Simulation summary

WSn2S3Se3 [P3m1, No. 156] by PET-OMat-S (machine-learned potential) (remark: doubtful: it includes the strain energy of another functional's geometry) → formation enthalpy -0.3 eV atom⁻¹
Sc2Se2Te, isolated sheet by PBEsol → electron affinity 4.7 eV
wurtzite HgTe [P6_3mc, No. 186] by PET-MAD-S 1.6+D3(BJ) (machine-learned potential) → V/N 35 Å3/atom [experiment: HgTe (F-43m): volume 34.01 Å³/atom (diffraction)]
CaAl2HfO6 [Imm2, No. 44] by WC → CBM effective mass 1.09 m_e
Al3C2F [P-4m2, No. 115] by PBEsol (remark: doubtful: it includes the strain energy of another functional's geometry) → formation enthalpy -0.3 eV atom⁻¹
TlCu2TaS4 [Ama2, No. 40], +2.4% biaxial strain in the (001) plane by PBEsol (remark: doubtful) → harmonic mean of the directional hole effective masses 1.180 m_e
SnCuO2 [P4/nmm, No. 129] by LDA → lowest zone-center optical phonon frequency (negative if imaginary) 19.46 cm-1
TiNiSi [P-62m, No. 189] by PBEsol (remark: doubtful) → mean density of states in a window of roughly ±0.2 eV centred on E_F 0.416 states/eV per atom
ScSi2NbO8 [I-4m2, No. 119], -3.6% biaxial strain in the (110) plane, other dimensions held by r2SCAN → CBM effective mass 1.74 m_e
NbMoRuCo [Pmmm, No. 47], -1% biaxial strain in the (100) plane by LDA → mean density of states in a window of roughly ±0.2 eV centred on E_F 1.058 states/eV per atom, mean Fermi velocity ⟨v_F⟩ 4.638 10⁵ m/s, E_strain 2.404 meV per atom, direction-averaged in-plane stress σ_ip (positive for tension) -2.858 GPa
Mo2PtNi [Pmmm] by vdW-DF-cx → V/N 14 Å3/atom
cubic Sr2MgWO6, +3.6% biaxial strain in the (001) plane, other dimensions held by r2SCAN → E_strain 29.84 meV per atom, direction-averaged in-plane stress σ_ip (positive for tension) 10.01 GPa
SnSSe [P-3m1, No. 164], -1.6% biaxial strain in the (0001) plane by PET-OMat-S+D3(BJ) (machine-learned potential) → V/N 24 Å3/atom
ordered Ge0.5Si0.5O2 [P-3m1, No. 164] by PBE → calculated band gap 3.6 eV
InSe [I4/mcm] by PET-OMAD-S (machine-learned potential) (remark: without LO-TO splitting) → maximum zone-center phonon frequency (no LO-TO splitting) 230 cm-1 [experiment: InSe (γ (3R), R3m): highest zone-centre phonon 225 cm⁻¹ (single crystal, A1 nonpolar mode, Raman scattering)]
LaLuS3 [C2/m, No. 12] by PBEsol → harmonic mean of the directional hole effective masses 0.411 m_e
In2PAs [P-4m2] by PBEsol → a-axis lattice constant 4.230 Å, cell parameter along the c axis 5.979 Å, mass per unit volume 5.209 g/cc, nearest-neighbor distance averaged over all atoms 2.576 Å
In2GaSb3 [I-4m2, No. 119] by LDA → elastic modulus C44 31.87 GPa, Poisson's ratio (Voigt–Reuss–Hill average) 0.283, estimated Vickers hardness (empirical correlation) 3.749 GPa, polycrystalline P-wave velocity 3.761 km/s, transverse elastic wave velocity in the polycrystal 2.069 km/s, elastic Debye temperature θ_D 216.9 K
CsSrCl3 [Cm, No. 8], +1.5% uniaxial strain along [100] by optB88-vdW (remark: doubtful) → harmonic mean of the directional hole effective masses 2.135 m_e, E_strain 0.590 meV per atom, applied uniaxial stress (σ > 0 for tension) 0.356 GPa
ZrMoNi11 [Imm2, No. 44] by PBE → maximum atom-resolved spin moment 0.000 Bohr magnetons
Ni3Au2Cd3 [Pmmm], +3.38% shear strain between [100] and [001] by r2SCAN → mean density of states in a window of roughly ±0.2 eV centred on E_F 0.394 states/eV per atom
cubic AlP, on the lattice of GaP by GW (G0W0@PBE) → calculated minimum direct band gap 4.345 eV [experiment: unstrained AlP (zincblende, F-43m): smallest direct gap 3.62 eV (300 K, excitonic gap, photoluminescence)]
γ-TiCu, -0.75% uniaxial strain along [110] by PBEsol (remark: doubtful) → applied uniaxial stress (σ > 0 for tension) -1.528 GPa
3R-MoSSe [R3m] by optB88-vdW → formation enthalpy -0.8 eV atom⁻¹
InSbSe3 [R3m, No. 160], +1.5% biaxial strain in the (0001) plane, other dimensions held by r²SCAN+D3(BJ) (remark: without LO-TO splitting) → maximum zone-center phonon frequency (no LO-TO splitting) 203 cm-1
ordered Sn0.75Si0.25 [P3m1, No. 156], -2% biaxial strain in the (0001) plane by SevenNet-0 (machine-learned potential) → E_strain 4.875 meV per atom, direction-averaged in-plane stress σ_ip (positive for tension) -1.219 GPa
CoNiGeSi [Pmm2, No. 25], -3% biaxial strain in the (100) plane by r2SCAN → V/N 12 Å3/atom
VMoS5 [I4mm, No. 107] by revPBE (remark: doubtful: it includes the strain energy of another functional's geometry) → formation enthalpy -0.2 eV atom⁻¹
Na2NiAs2 [Cmcm, No. 63] by MACE-MPA-0 (machine-learned potential) → bulk modulus K 29 GPa
Fe2Co3Ni3 [P4mm, No. 99] by PBE → mean density of states in a window of roughly ±0.2 eV centred on E_F 0.762 states/eV per atom, spin polarisation near the Fermi level -58.22 %, maximum atom-resolved spin moment 2.728 Bohr magnetons
SnGe [F-43m], at 6 GPa by LDA (remark: without LO-TO splitting) → maximum zone-center phonon frequency (no LO-TO splitting) 261 cm-1
CdZrO3 [R3c, No. 161], +3% uniaxial strain along [1-100] by PBE → harmonic mean of the directional hole effective masses 2.460 m_e